Calculated properties

K3ClI2 (#164); r2SCAN; unit-cell edge length a: 4.817 Å; lattice constant c: 11.86 Å
cesium aluminate (#227), Cl(O), 1-in-16 replacement; LDA; unit-cell edge length a: 8.184 Å; ⟨d_NN⟩ (dopant site, 2-fold coordination): 2.314 Å; relative variation of the volume per atom: 4.698 %
InAl2Sb3 (P1), Zn substituting for Al (site 4 of 4), 1 in 8; r2SCAN; unit-cell edge length a: 4.415 Å; lattice constant b: 7.722 Å; lattice constant c: 11.80 Å; ⟨d_NN⟩ (dopant site, 4-fold coordination): 2.652 Å; relative variation of the volume per atom: -0.519 %
costibite (cobalt antimony sulfide); PBE; unit-cell edge length a: 3.641 Å; lattice constant b: 4.868 Å; lattice constant c: 5.840 Å; mass per unit volume: 6.827 g/cc; avg. NN distance r_NN: 2.353 Å; shortest interatomic distance: 2.282 Å [experiment: a = 3.608, b = 4.873, c = 5.852 Å (diffraction, on the paper's own axes), density = 6.87 g/cm³ (marcasite type, 298 K, ordered, mineral costibite, X-ray density)]
TiZr2GeO8 (#47); PBE; unit-cell edge length a: 3.112 Å; lattice constant b: 6.656 Å; lattice constant c: 6.768 Å
TaHfSe4 (#10); PBE+D3(BJ); unit-cell edge length a: 6.078 Å; lattice constant b: 3.562 Å; lattice constant c: 6.193 Å; mass per unit volume: 8.364 g/cc; avg. NN distance r_NN: 2.613 Å; angle β between the conventional lattice vectors a and c: 90.11 °
thallium lead iodide (#63); PBEsol; unit-cell edge length a: 4.570 Å; lattice constant b: 14.88 Å; lattice constant c: 11.67 Å [experiment: a = 4.622, b = 14.871, c = 11.814 Å (295 K, powder X-ray diffraction, on the paper's own axes)]
titanium monoboride (#62), Sc(Ti), 1-in-16 replacement; r2SCAN; unit-cell edge length a: 6.136 Å; lattice constant b: 3.059 Å; lattice constant c: 4.581 Å; ⟨d_NN⟩ (dopant site, 7-fold coordination): 2.438 Å; relative variation of the volume per atom: 1.435 %
NbHfN2 (#187); PBEsol; unit-cell edge length a: 3.023 Å; lattice constant c: 5.485 Å; mass per unit volume: 11.46 g/cc; avg. NN distance r_NN: 2.209 Å; mean separation ⟨d⟩ between hafnium and its 6 closest neighbors: 2.242 Å
Ga5InN6 (#6); PBE; unit-cell edge length a: 5.682 Å; lattice constant b: 3.271 Å; lattice constant c: 8.034 Å; angle β between the conventional lattice vectors a and c: 90.06 °
In3NbN4 (#221); PBEsol; unit-cell edge length a: 4.610 Å
Ruddlesden–Popper Zr2Ba3O7, As(O) (site 2 of 3), 14.3% As-doped; PBEsol; unit-cell edge length a: 4.227 Å; lattice constant c: 24.08 Å; ⟨d_NN⟩ (dopant site, 2-fold coordination): 2.822 Å; relative variation of the volume per atom: 13.71 %
OsSbS (#14); PBEsol; unit-cell edge length a: 6.212 Å; lattice constant b: 6.128 Å; lattice constant c: 6.214 Å; mass per unit volume: 10.39 g/cc; avg. NN distance r_NN: 2.416 Å; angle β between the conventional lattice vectors a and c: 111.6 ° [experiment: density = 10.35 g/cm³ (arsenopyrite type, 298 K, X-ray density)]
ordered Ga0.5Al0.5N (#160), Pb(Ga), 1-in-7 replacement; PBE; unit-cell edge length a: 3.203 Å; lattice constant c: 15.78 Å; ⟨d_NN⟩ (dopant site, 4-fold coordination): 2.265 Å; relative variation of the volume per atom: 4.302 %
SnTaSe4 (#10), Bi(Sn), 1-in-4 replacement; PBE+D3(BJ); unit-cell edge length a: 5.882 Å; lattice constant b: 3.659 Å; lattice constant c: 6.817 Å; ⟨d_NN⟩ (dopant site, 6-fold coordination): 2.862 Å; relative variation of the volume per atom: 1.140 %
Sn3PbO8 (#65); PBEsol; unit-cell edge length a: 6.815 Å; lattice constant b: 6.835 Å; lattice constant c: 6.531 Å; mass per unit volume: 7.547 g/cc; avg. NN distance r_NN: 2.078 Å; shortest interatomic distance: 2.064 Å
LaCo2Ge2 (I4/mmm); PBE; unit-cell edge length a: 4.068 Å; lattice constant c: 10.45 Å; mass per unit volume: 7.718 g/cc; avg. NN distance r_NN: 2.531 Å; shortest interatomic distance: 2.362 Å [experiment: a = 4.11, c = 10.26 Å (powder X-ray diffraction)]
AlInO3 (#160); PBEsol; unit-cell edge length a: 3.246 Å; lattice constant c: 17.96 Å; mass per unit volume: 5.768 g/cc; avg. NN distance r_NN: 1.939 Å; shortest interatomic distance: 1.874 Å
W2MoVS8 (Pmm2), Nb substituting for W (site 2 of 2), 1 in 4; PBE+D3(BJ); unit-cell edge length a: 3.169 Å; lattice constant b: 11.89 Å; lattice constant c: 5.485 Å; ⟨d_NN⟩ (dopant site, 6-fold coordination): 2.428 Å; relative variation of the volume per atom: 0.912 %
NaLiTaNbO6 (R3); LDA; unit-cell edge length a: 5.269 Å; lattice constant c: 13.65 Å; mass per unit volume: 6.069 g/cc; avg. NN distance r_NN: 1.958 Å; mean separation ⟨d⟩ between niobium and its 6 closest neighbors: 1.977 Å; mean separation ⟨d⟩ between tantalum and its 6 closest neighbors: 1.976 Å
L10 GaMn (#123); LDA; unit-cell edge length a: 2.648 Å; lattice constant c: 3.490 Å; mass per unit volume: 8.456 g/cc; avg. NN distance r_NN: 2.560 Å; shortest interatomic distance: 2.560 Å
sodium iron arsenide (#129), Cd(Na), 1-in-8 replacement; PBE; unit-cell edge length a: 3.961 Å; lattice constant c: 6.889 Å; ⟨d_NN⟩ (dopant site, 9-fold coordination): 3.040 Å; relative variation of the volume per atom: -0.948 %
rock-salt YAs (Fm-3m); r2SCAN; unit-cell edge length a: 5.825 Å; mass per unit volume: 5.506 g/cc; avg. NN distance r_NN: 2.912 Å; shortest interatomic distance: 2.912 Å [experiment: a = 5.796 Å (NaCl structure), density = 5.59 g/cm³ (298 K)]
MoNbS4 (#187); PBE+D3(BJ); unit-cell edge length a: 3.223 Å; lattice constant c: 11.95 Å
bismuth oxyselenide (#139); PBEsol; unit-cell edge length a: 3.871 Å; lattice constant c: 12.14 Å [experiment: a = 3.88, c = 12.16 Å (tetragonal layered)]
NbSn2TiS8 (#156); PBE+D3(BJ); unit-cell edge length a: 3.513 Å; lattice constant c: 22.91 Å
2H-MoS2 (P63/mmc), under +0.75% of biaxial strain in the (0001) plane; PBE+D3(BJ); unit-cell edge length a: 3.173 Å; lattice constant c: 12.06 Å [experiment: unstrained MoS2 (hexagonal, P63/mmc): a = 3.15, c = 12.32 Å (298 K)]
ordered Cd0.5Hg0.5Cl2 (#12); PBE+D3(BJ); unit-cell edge length a: 11.88 Å; lattice constant b: 3.890 Å; lattice constant c: 6.751 Å; mass per unit volume: 4.929 g/cc; avg. NN distance r_NN: 2.662 Å; angle β between the conventional lattice vectors a and c: 100.8 °
monazite-type strontium chromate, Ba(Sr), 1-in-4 replacement; PBEsol; unit-cell edge length a: 6.783 Å; lattice constant b: 7.449 Å; lattice constant c: 8.633 Å; ⟨d_NN⟩ (dopant site, 9-fold coordination): 2.756 Å; relative variation of the volume per atom: 3.591 %
ordered MoS0.5Se1.5 (#31); PBE+D3(BJ); unit-cell edge length a: 3.243 Å; lattice constant b: 5.613 Å; lattice constant c: 12.57 Å
Ga6AsSb5 (#25), Hg(Ga) (site 1 of 4), 1-in-12 replacement; PBEsol; unit-cell edge length a: 4.282 Å; lattice constant b: 12.93 Å; lattice constant c: 6.019 Å; ⟨d_NN⟩ (dopant site, 4-fold coordination): 2.729 Å; relative variation of the volume per atom: 0.823 %
ordered In0.75Al0.25P (#111), Zn(Al), biaxial ε_∥ = -2.4% on (001), doping level 1/4; PBEsol; unit-cell edge length a: 5.655 Å; lattice constant c: 5.888 Å; ⟨d_NN⟩ (dopant site, 4-fold coordination): 2.356 Å; relative variation of the volume per atom: -0.135 %